With G0W0@r2SCAN (with r2SCAN's spin-orbit coupling added), we obtain for tetragonal Pb₂Th₅O₁₂ (I4/mmm, #139) a computed min. direct gap (G0W0, incl. SOC) of 4.00 eV and a computed offset of the smallest direct gap above the band gap in G0W0 with SOC of 0.29 eV.
Calculations on monoclinic IrBe₃ (C2/m, #12) with r²SCAN yield a D_calc of 9.55 g/cm3, an energy above the lowest-energy combination of other phases of -13 meV/atom, an E_coh of 5.17 eV atom⁻¹ and an electronic density of states at the Fermi level N(EF) of 0.04 per eV per atom.
With DFT-LDA, we obtain for monoclinic Ca₂TaN₃ (C2/m, #12) a ΔHf of -1.60 eV atom⁻¹.
With HSE, we obtain for orthorhombic sulfuryl chloride (Fdd2, #43) a computed min. direct gap of 5.52 eV.
With HSE, we obtain for rhombohedral Na₃AuSe₂ (R3̄c, #167) a computed band gap Eg of 2.93 eV.
Calculations on cubic K₃SBr (Pm3̄m, #221) with HSE yield a computed min. direct gap of 2.67 eV.
Calculations on tetragonal CaLaBe₄C₄ (P4/mmm, #123) with r²SCAN yield a total magnetic moment per atom of 0.00 μB/atom.
Calculations on orthorhombic Er₂MgCdGa₆ (Imm2, #44) with r²SCAN yield a D_calc of 7.73 g/cm3, an energy above the lowest-energy combination of other phases of 47 meV/atom and an electronic density of states at the Fermi level N(EF) of 0.29 per eV per atom.
With r²SCAN, we obtain for rhombohedral CaTl₅O₂ (R3̄m, #166) a ΔHf of -1.03 eV atom⁻¹.
Calculations on tetragonal thorium diarsenide (P4/nmm, #129) with r2SCAN+rVV10 yield a total magnetic moment per atom of 0.00 μB/atom.
Calculations on trigonal Pb₅Ta₄O₁₅ (P3̄m1, #164) with HSE yield a computed band gap Eg of 4.00 eV.
With r²SCAN, we obtain for hexagonal CeB₂ (P6/mmm, #191) a total magnetic moment per atom of 0.00 μB/atom.
Calculations on cubic LiPrHoAl (F4̄3m, #216) with r²SCAN (remark: 4f moments left out) yield a total magnetic moment per atom of 0.00 μB/atom.
With r2SCAN+rVV10, we obtain for monoclinic sodium hydrosulfide (P2₁/m, #11) an average volume per atom of 16.4 Å³ per atom.
Calculations on monoclinic Sn₂NBr (C2/c, #15) with optB86b-vdW yield a total magnetic moment per atom of 0.00 μB/atom.
As measured, NaH (Fm-3m) has a volume of 14.53 Å³/atom (diffraction). Calculations on cubic sodium hydride (F4̄3m, #216) with r²SCAN yield an average volume per atom of 17.5 Å³ per atom.
Calculations on Mg2Hg (P4/nmm) with r2SCAN, for the best-conducting or the mean polarisation yield a lowest plasmon resonance energy (max-conductivity or avg. polarization) of 10.46 eV.
With DD-r2SCANH with spin-orbit coupling, we obtain for monoclinic Ba₂BiSbO₆ (C2/m, #12) a computed band gap Eg of 3.22 eV.
When BiPO4 (P21/m) is measured, the volume is 13.44 Å³/atom (diffraction). Calculations on tetragonal bismuth phosphate (I4₁/amd, #141) with r2SCAN+rVV10 yield an average volume per atom of 12.9 Å³ per atom.
Calculations on KSnSb (R3m) with r2SCAN+rVV10 yield a ΔHf of -0.43 eV atom⁻¹.
Calculations on hexagonal Y₅Ir₃ (P6₃/mcm, #193) with r2SCAN+rVV10 yield an average volume per atom of 23.1 Å³ per atom.
Measurements on Mg2Ge (cubic, Fm-3m) find a density of 3.09 g/cm³. Calculations on anticotunnite magnesium germanide with r²SCAN yield a D_calc of 3.36 g/cm3, an energy above the lowest-energy combination of other phases of 93 meV/atom, an E_coh of 2.69 eV atom⁻¹ and an electronic density of states at the Fermi level N(EF) of 0.11 per eV per atom.
Calculations on AcI (P63/mmc) with r2SCAN+rVV10 yield a total magnetic moment per atom of 0.00 μB/atom.
Calculations on ThNiGeSi (Cmcm) (wavelength: 633, thickness: 10) with GGA-PBEsol yield a lowest plasma energy Ep over electric-field directions of 2.83 eV, a reflectance at 633 nm of 55 %, a negative of the ratio of the real to the imaginary part of the permittivity at 633 nm of 0.02, a L* colour parameter of 78, an a* (CIE 1976 L*a*b*) of 0.00 and a color coordinate b* of 5.
Calculations on tetragonal BaSr₄Au₂O₈ (I4/mmm, #139) with r²SCAN yield a hole effective mass in the heaviest direction of 3.49 m_0, a splitting between the top two valence bands at the VBM of 0.22 eV, a closest approach in energy of the next band to the lowest conduction band in the vicinity of the CBM of 1.28 eV and a closest approach in energy of the top valence band to the next lower band around the VBM of 0.12 eV.
With r²SCAN, we obtain for Rb3NbO4 (Pmn21) a static dielectric constant of 5.4.
With HSE06 with spin-orbit coupling, we obtain for KAsSe2 (Ama2) a CB-edge spin splitting Δc from HSE06 of 42 meV, an energy gap Eg from the HSE06 hybrid functional with spin–orbit interaction of 2.52 eV, a VB-edge spin splitting Δv from HSE06 of 125 meV, an Eg^dir − Eg (HSE06+SOC) of 0.06 eV and a valley splitting at the valence band maximum (HSE06) of 125 meV.
With evGW0 from PBE, we obtain for triclinic Ca₂NbN₃ (P1̄, #2) a minimum direct band gap (evGW0) of 2.50 eV.
Calculations on 2H-LiNbS₂ (temperature: 300, bands: hse06, carriers: holes, doping: 19) with AMSET without the carriers' screening of phonons (r2SCAN's bands fitted to HSE06's, with spin-orbit coupling) yield a p-type carrier mobility at 300 K computed with AMSET of 305 cm2/V·s, an AMSET-calculated p-type mobility at 300 K along the axis with the second-highest mobility of 322 cm2/V·s, a Fröhlich scattering fraction for holes in the impurity-free crystal at 300 K of 93 %, a hole POP scattering rate at 300 K (undoped crystal) of 10.2 per ps, a hole drift mobility μ computed using AMSET at a carrier density of 10¹⁹ cm⁻³ and 300 K of 110 cm2/V·s and a hole conductivity σp from AMSET (10¹⁹ holes/cm³, 300 K) of 177 S/cm.
Calculations on tetragonal Sr₆Si₂C (I4/m, #87) with HSE yield a computed band gap Eg of 0.00 eV.
As measured, PdBi (P63/mmc) has a volume of 22.04 Å³/atom (diffraction). Calculations on hexagonal PdBi (P6₃/mmc, #194) with r2SCAN+rVV10 yield an average volume per atom of 22.3 Å³ per atom.
Calculations on orthorhombic ScZnGe (Pnma, #62) (wavelength: 633, thickness: 10) with PBE, for the best-conducting or the mean polarisation yield a lowest plasmon resonance energy (max-conductivity or avg. polarization) of 14.80 eV.